First-principles data

According to AM05, FePt5 (Cmmm) has a ΔH_f of -0.14 eV/atom.

At the HSE06 level, zinc monosulfide (P3m1) ((10-10) biaxial strain, ε_∥ = +2%, ε_⊥ = 0) (remark: without LO-TO splitting) shows a highest-frequency Γ mode without LO–TO splitting of 329 cm^-1. As measured, unstrained ZnS (F-43m) has a highest zone-centre phonon of 278 cm⁻¹ (at 16 K, by Raman scattering).

According to HSE06, K2Na2Cu4Te3Se (Cm) has an average distance between Te and its 3 nearest neighbours of 2.560 angstrom and an average distance between Se and its 3 nearest neighbours of 2.463 angstrom.

According to SevenNet-l3i5 (machine-learned potential), TiCuAl4 (Cmmm) has a compression modulus of 85 GPa.